Computed values

Task: estimate the r²SCAN result for S3Sc2 (Fddd, orthorhombic).
Answer: total magnetic moment per atom 0.00 Bohr magnetons per atom

Task: estimate the r²SCAN result for beta-I3InO9.
Answer: calculated band gap 3.61 eV

Q: What does r2SCAN+rVV10 give for As3Cs5O10 (P2_12_12_1, orthorhombic)?
A: The ρ is 4.64 g cm⁻³, the decomposition energy ΔEd (compound minus competing phases) is -14 meV atom⁻¹ and the cohesive energy Ec is 4.15 eV per atom.

Q: What does r2SCAN+rVV10 give for Bi3Cu7Sn6 (R-3m, rhombohedral)?
A: The area-weighted mean surface energy from the Wulff construction is 0.72 J m⁻², the area fraction of the dominant facet family in the Wulff shape is 39 %, the flatness of the Wulff polyhedron is 1.78, the Wulff shape elongation is 1, the Wadell sphericity of the Wulff polyhedron is 0.89 and the formation energy of a 5 nm nanoparticle is 0.167 eV per atom.

Task: estimate the r2SCAN+rVV10 result for CsNb8Si2Te8 (P4/m, tetragonal).
Answer: bulk modulus 33 GPa

Task: estimate the the study of doping limits (r2SCAN, against HSE06's band edges) result for GeO6Sn2 (P321, trigonal).
Answer: n-type doping limit below the conduction band minimum -2.05 eV and E_pin(p-type) − E_VBM 1.39 eV

Task: estimate the r²SCAN result for Cu3As (Pm-3m).
Answer: ρ 8.66 g cm⁻³, decomposition energy ΔEd (compound minus competing phases) 46 meV atom⁻¹, cohesive energy Ec 3.60 eV per atom and DOS(EF) 0.28 per eV per atom
In experiments on Cu3As (cubic, I-43d), the density is 8 g/cm³.

Task: estimate the r2SCAN+rVV10 result for HgNb8P4Se8 (P-6m2).
Answer: atomic volume 20.7 Å³ per atom

Q: What does r²SCAN give for AlHfMn2 (Fm-3m, cubic)?
A: The calculated band gap is 0.00 eV.

Task: estimate the r²SCAN result for ordered In1.5Ga0.5O3 (Cm, monoclinic).
Answer: bulk modulus 134 GPa

Task: estimate the r²SCAN result for In2MnNi2 (P-3m1, trigonal).
Answer: bulk modulus 111 GPa

Q: What does r2SCAN+U give for AuLa7Ni8O32 (P1, triclinic)?
A: The heat of formation is -1.67 eV per atom.

Task: estimate the r²SCAN result for Ac2Al2BaO9Ti (P3m1, trigonal).
Answer: ρ 7.77 g cm⁻³, decomposition energy ΔEd (compound minus competing phases) 15 meV atom⁻¹ and cohesive energy Ec 6.62 eV per atom

Q: What does r²SCAN give for Al4Fe3Ni (P4/mmm, tetragonal)?
A: The heat of formation is -0.33 eV per atom.

Task: estimate the r²SCAN result for Ba2AgNb3O10 (I-4m2).
Answer: heat of formation -2.81 eV per atom

Task: estimate the GLLB-SC result for As2O7Zn2 (C2/c, monoclinic).
Answer: calculated offset of the lowest direct bandgap above the fundamental bandgap with the GLLB-SC functional 0.00 eV

Task: estimate the r²SCAN result for C2TiW (R3m, rhombohedral).
Answer: heat of formation -0.61 eV per atom

Task: estimate the r²SCAN result for the (101) surface of Be2InSi2N5 (C2) (another cut) (remark: may be polar).
Answer: γ_surf 2.34 J m⁻²

Q: What does HSE06+D3 give for As5CsSi3Zn (P222_1, orthorhombic)?
A: The ρ is 4.74 g cm⁻³ and the decomposition energy ΔEd (compound minus competing phases) is 102 meV atom⁻¹.

Task: estimate the r2SCAN+rVV10 result for HgSe4Ta28Te4 (I4/mmm, tetragonal).
Answer: shear modulus μ 44 GPa and Young's modulus E 112 GPa

Q: What does r2SCAN+rVV10 give for I8In6Mg3SnTe6 (P3m1, trigonal)?
A: The ρ is 5.13 g cm⁻³, the decomposition energy ΔEd (compound minus competing phases) is 10 meV atom⁻¹ and the cohesive energy Ec is 2.88 eV per atom.

Task: estimate the r²SCAN result for RbLa15Ge6Te12 (P-31m).
Answer: atomic volume 37.9 Å³ per atom

Task: estimate the HSE result for B3Ba2Ca2N6Na (C2/m, monoclinic).
Answer: calculated Eg^dir 3.62 eV and calculated fundamental gap including spin–orbit effects 3.46 eV

Q: What does r²SCAN give for O2Tl2Zn (C2/c, monoclinic)?
A: The atomic volume is 20.2 Å³ per atom.

Q: What does r2SCAN+rVV10 give for the (111) facet of Al2GaV (I4/mmm, tetragonal)?
A: The γ_surf is 2.00 J m⁻².

Q: What does r2SCAN+rVV10 give for Nb2Se4Sr (P2_12_12_1, orthorhombic)?
A: The total magnetic moment per atom is 0.00 Bohr magnetons per atom.

Q: What does r2SCAN+rVV10 give for As3O12Pb4Rb (P6_3, hexagonal)?
A: The heat of formation is -1.56 eV per atom.

Q: What does r²SCAN give for TaMoSe2S2 (P2/c) (remark: the magnetic order is undecided)?
A: The highest magnetic moment on any atom is 0.25 Bohr magnetons, the magnetization is 0.00 T, the absolute spin polarisation at the Fermi level is 0.00 % and the E(lowest non-FM order) − E(FM) is -1 meV per magnetic atom.

Q: What does r²SCAN give for AlBeGdO4 (Pnma, orthorhombic)?
A: The highest magnetic moment on any atom is 6.82 Bohr magnetons, the magnetization is 0.00 T and the E(lowest non-FM order) − E(FM) is -1 meV per magnetic atom.

Task: estimate the HSE result for Ca3Cu4O8W (R-3m, rhombohedral).
Answer: total magnetic moment per atom 0.00 Bohr magnetons per atom

Q: What does r²SCAN give for cubic BaF2?
A: The atomic volume is 19.8 Å³ per atom.
As measured, it has a volume of 19.86 Å³/atom (diffraction).

Task: estimate the r²SCAN result for Mo2ReSi6 (I4/mmm, tetragonal).
Answer: total magnetic moment per atom 0.00 Bohr magnetons per atom